Computed values

We ran HSE06 on Mg$_{2}$GeO$_{4}$ (magnesium orthogermanate) (I4/mmm) and found that its ρ is 4.305 g cm⁻³, its mean nearest-neighbour (NN) spacing is 1.854 Å, its unit-cell parameter a is 3.670 Å, its c lattice constant is 10.61 Å and its mean bond length between the Mg site and its 9 nearest neighbours is 2.444 Å. When Mg2GeO4 (olivine, Pnma) is measured, the density is 4.04 g/cm³.
When Mn$_{2}$Ni$_{2}$Au (P4/mbm) (cell parameters taken from Ti$_{2}$Ni$_{2}$Au) is calculated with HSE06, the computed E$_{g}$ is 0.00 eV.
We ran PBEsol on RuIrO$_{4}$ (Pmn2$_{1}$) ((001) biaxial strain, ε = +1.2%) and found that its computed E$_{g}$ is 0.00 eV.
We ran HSE06 on ordered Mg$_{0.5}$Cd$_{0.25}$Zn$_{0.25}$S (Cm) (Cm site ordering) and found that its ρ is 3.258 g cm⁻³, its mean nearest-neighbour (NN) spacing is 2.410 Å, its unit-cell parameter a is 6.937 Å, its b-axis length is 12.00 Å, its c lattice constant is 13.23 Å and its lattice angle β of the conventional cell is 99.97 °.
When α-magnesium pyrovanadate (under uniaxial strain of -2% in the [010] direction) is calculated with r²SCANh, the volume per atom is 11.5 Å3/atom. In the lab, unstrained Mg2V2O7 (P21/c) shows a volume of 11.74 Å³/atom (diffraction).
We ran TPSSh on La2GeBr2 (P-3m1) (+2.25% shear strain between [1-100] and [11-20]) and found that its computed E$_{g}$^dir is 0.742 eV.
When Bi4S3Te3 (R3m) is calculated with r²SCAN+D3(BJ), the computed E$_{g}$^dir is 0.547 eV. When Bi2Te1.5S1.5 (alloy, R-3m) is measured, the band gap is 0.2 eV (ARPES at 10-80 K).
We ran BEEF-vdW on TaNiTe5 (Cmcm) (remark: doubtful) and found that its electronic density of states near the Fermi level (within about 0.4 eV) is 0.358 states/eV per atom.
We ran rev-vdW-DF2 on BiNS$_{2}$F$_{6}$ (Cmmm) and found that its ΔH$_{f}$ is -1.30 eV/atom.
When Ni8Ge (I4/mmm) is calculated with SevenNet-l3i5 (machine-learned potential), the G$_{VRH}$ is 67.57 GPa, the E$_{VRH}$ is 181.9 GPa, the stiffness matrix element C11 is 319.6 GPa, the stiffness matrix element C12 is 111.4 GPa, the stiffness matrix element C13 is 168.9 GPa and the stiffness matrix element C33 is 239.7 GPa.
We ran r²SCAN on Ta$_{4}$Mn$_{3}$ (I4/mmm) (cell parameters taken from Ta$_{4}$Mo$_{3}$) and found that its computed E$_{g}$ is 0.00 eV.
We ran PBEsol+DMFT on HfMoSn$_{2}$Se$_{8}$ (C2/m) ((010) biaxial strain, ε = -2.25%) and found that its computed E$_{g}$ is 0.00 eV.
We ran r²SCAN on Y$_{4}$PdAl$_{3}$ (Pmm2) and found that its volume per atom is 24.3 Å3/atom.
When ordered ZnS$_{0.5}$Se$_{0.5}$ (R3m) is calculated with r²SCAN+D3(BJ) (remark: doubtful: it includes the strain energy of another functional's geometry), the relative energy E$_{rel}$ (reference: Cm structure) is -1.48 meV/atom.
When rhombohedral elemental sulfur ((11$\bar{2}$0) biaxial strain, ε = -0.75%) is calculated with GW (G₀W₀@PBEsol), the computed E$_{g}$ is 3.77 eV. Experimentally, unstrained S (Fddd) has a band gap of 2.6 eV (300 K).
We ran MACE-MPA-0 (machine-learned potential) on Hf3Co8Au (R3m) and found that its volume per atom is 13.5 Å3/atom.